| Formula | Symmetry | Case | Functional | Remark | Computed E_g (direct) [eV] | measured |
|---|---|---|---|---|---|---|
| ordered Hf₀.₅Zr₀.₂₅Ti₀.₂₅O₂ | P4̄2m, No. 111 | - | HSEsol | - | 5.038 | - |
| BiScO₂Te | I4mm, No. 107 | - | r2SCAN0 | - | 3.356 | - |
| ordered Sc₀.₅In₀.₅N | P4/mmm, No. 123 | - | GW (G0W0@PBE) | - | 1.047 | - |
| scheelite-type silver pertechnetate | - | - | MS2 | - | 1.556 | - |
| lead hafnate | P4mm, No. 99 | - | DFT (PBE) | - | 2.670 | PbHfO3 (perovskite, Pbam): band gap = 3.4 eV (optical measurement) |
| In₂ScN₃ | Cmc2₁, No. 36 | +0.5% [001] uniaxial strain | r2SCAN+rVV10 | - | 1.994 | - |
| double perovskite AlLiNa₂H₆ | - | - | HSE06@PBE | - | 3.869 | - |
| AlGaInP₃ | P3m1, No. 156 | in the unit cell of InGaAlAs₃ | hybrid DFT (HSE06) | - | 1.002 | - |
| GaSc₂YN₄ | Cm, No. 8 | - | DFT (PBE) | - | 0.739 | - |
| SnZrS₄ | - | ultrathin sheet, uniaxial ΔL/L_0 = +2.4% along the in-plane direction orthogonal to a shortest lattice vector | GLLB-SC | - | 1.779 | - |
| CsCl-type cesium bromide | Pm3̄m, No. 221 | - | DFT (PBE) | - | 4.269 | band gap = 7.3 eV |
| ordered PbS₀.₂₅Se₀.₂₅Te₀.₅ | P2/m, No. 10 | +1.8% [100]/[010] shear strain | HSE03 | - | 0.853 | - |
| cubic barium stannate | Pm3̄m, No. 221 | - | GW (G0W0@PBE) | - | 1.786 | smallest direct gap = 3.1 eV (cubic perovskite, single crystal, optical transmission) |
| HfZrSnSe6 | P3m1 | - | HSE06@PBE | - | 1.693 | - |
| Ga₄B₃P₇ | Cm, No. 8 | - | MS2 | - | 1.133 | - |
| tricadmium silicate | P4/nmm, No. 129 | - | HSE06@PBE | - | 2.342 | - |
| ordered MoSe₀.₅Te₁.₅ | P3m1, No. 156 | -2.25% equibiaxial strain in (0001) | PBE+D2 | - | 0.927 | - |
| Ti₂SnBaO₆ | P4/mmm, No. 123 | - | DFT (LDA) | - | 1.548 | - |
| lithium hafnate | C2/c, No. 15 | - | hybrid DFT (HSE06) | - | 6.103 | - |
| ordered Sn₀.₁₂₅Si₀.₈₇₅ | Pmm2, No. 25 | - | hybrid DFT (HSE06) | doubtful: the step to a band edge, which was taken from another method's bands, may not hold here | 0.905 | - |
| Al₂GaSb₃ | I4̄m2, No. 119 | +1% [001] uniaxial strain | DFT (PBE) | - | 0.769 | - |
| ordered W₀.₅Mo₀.₅Se₂ | P6̄m2, No. 187 | +0.8% equibiaxial strain in (0001) | GFN1-xTB (tight binding) | doubtful: it relaxed to a cell whose proportions differ from the given one's by over 8% | 1.207 | unstrained W0.5Mo0.5Se2 (alloy, P63/mmc): smallest direct gap = 1.6 eV (80 K, reflectance) |
| MoHfAg₂O₆ | R3̄, No. 148 | - | HSE06@PBE | - | 2.836 | - |
| ordered PbZr₀.₅Hf₀.₅O₃ | P4/mmm, No. 123 | in the unit cell of Pb₂ZrTiO₆ | hybrid DFT (HSE06) | - | 3.405 | - |
| Ba10P5ClBr4 | R-3m | - | AM05 | - | 1.429 | - |
| high quartz (silica) | - | +1.5% [11̄00] uniaxial strain | DFT (PBE) | - | 6.279 | unstrained SiO2 (P42/mnm): optical gap = 8.75 eV (single crystal, 290 K, optical absorption threshold) |
| ordered AlP₀.₅Sb₀.₅ | P3m1, No. 156 | -1.5% [112̄0] uniaxial strain | MS2 | - | 0.783 | - |
| ordered MoS₀.₅SeTe₀.₅ | Pm, No. 6 | -3% [010] uniaxial strain | HSE06@PBE | - | 1.335 | - |
| ordered Cd₀.₄Zn₀.₆Se₀.₂Te₀.₈ | R3m, No. 160 | at 2 gigapascals | B3LYP | - | 1.728 | - |
| zinc-blende aluminum antimonide | - | -1.5% equibiaxial strain in (110) | mBJ | - | 2.019 | unstrained AlSb (F-43m): smallest direct gap = 2.15 eV |
| ZrSi₂O₆ | C222, No. 21 | - | HSE06@PBE | - | 7.012 | - |
| BiInSeTe₂ | R3m, No. 160 | - | rVV10 | - | 0.470 | - |